orthorhombic tridymite (SiO2) (C2221): calculated and measured properties

Density: calculated: HSE06 2.146 g/cm³; PBE 2.117 g/cm³; r²SCAN 2.21 g/cm³; PBEsol 2.163 g/cm³ | experiment: 2.26 g/cm³ (α-tridymite)
Volume: calculated: PBEsol 15.3 Å³/atom; rigid-ion Morse (force field) 15.2 Å³/atom; r2SCAN+rVV10 14.27 Å³/atom; TM 14.24 Å³/atom; r2SCAN-L 14.56 Å³/atom; HSE06 15.5 Å³/atom; SevenNet-l3i5+D3(BJ) (machine-learned potential) 14.67 Å³/atom; LDA 13.2 Å³/atom; revTPSS 15.74 Å³/atom; BLYP 16.36 Å³/atom; PBE+D3 13.75 Å³/atom; r²SCAN 14.9 Å³/atom; PBE 15.7 Å³/atom; Vashishta (force field) 14.37 Å³/atom | experiment: 15.08 Å³/atom (diffraction)